Calculated properties

compound	space group	system	functional	remark	net magnetic moment μ [μB/atom]	experiment
TaFeSr2O6	P4/mmm	+3% biaxial strain in the (001) plane	rev-vdW-DF2+U	-	0.5	-
cubic CaVO3	Pm-3m	on the lattice of SrVO3	SCAN	doubtful	0.2	-
MnCu2SiS3Se	Cm	at 5 GPa	LDA	-	0.6	-
H4NiO2Br2	C2/m	-	r²SCAN	-	0.2	-
Ni2LaS4	I4_1/a	-	rMS-RPBEl	-	0.1	-
Sn2Fe2Ag4Se7S	Pm	at 4 GPa	HSE12s	-	0.0	-
UAg2F6	P-62m	-	PBEsol+SOC	-	0.2	-
RhIrMnV	Pmmm	+4.5% biaxial strain in the (001) plane	r2SCAN+SOC	doubtful	0.5	-
Mn2GeAl	P4/mmm	-	GGA-PBEsol	-	0.6	-
CoMnGe	I4mm	-	PBEsol+SOC	-	1.0	CoMnGe (Pnma): saturation moment per atom 1.387 μB (polycrystal, 5 K, SQUID magnetometry)
Pd5Pt2Co	I4/mmm	-	r²SCAN	doubtful	0.5	-
Ga3Co4Ru	P4/mmm	-	r²SCAN	doubtful	0.4	-
MnV3Se8	R-3m	-	OFR2	not the ground state	0.5	-
rhombohedral FeLaO3	-	+2% uniaxial strain along [11-20], other dimensions held	LDA	doubtful: the cells may differ in a second way, such as a distortion that only some of them made, so their differences needn't come from the stated change	0.8	unstrained FeLaO3 (orthorhombic perovskite, Pnma): saturation moment per atom 0.0088 μB (single crystal, in a saturating field, weak ferromagnetic moment of canted antiferromagnet)
SnFe5	Cmmm	on the lattice of Fe5Ge	GGA-PBEsol	doubtful: it relaxed to a cell whose proportions differ from the given one's by over 8%	1.5	-
Sn4V	I-42m	+1% uniaxial strain along [100]	GGA-PBEsol	-	0.0	-
Au7Co	Fm-3m	on the lattice of Ir7Co	HSE03	-	0.3	-
NiAgF4	P2_1/c	spins up-up-down-down	PBEsol+U	-	0.0	-
TiCo2Ga	Fm-3m	-	r²SCAN	-	0.3	saturation moment per atom 0.2 μB (L2_1)
FeIn4	Im-3m	-	TPSS	-	0.4	-
Co6NiGe	P-6m2	+1.5% biaxial strain in the (0001) plane	GGA-PBEsol	-	1.2	-
Ni7Fe6Pt	P4/mmm	at 6 GPa	r²SCAN	-	1.6	-
Cr3Sr2Ge2	Pmma	-	GGA-PBE	-	0.0	-
Al3Cu3Co	R3m	-	GGA-PBEsol	-	0.1	-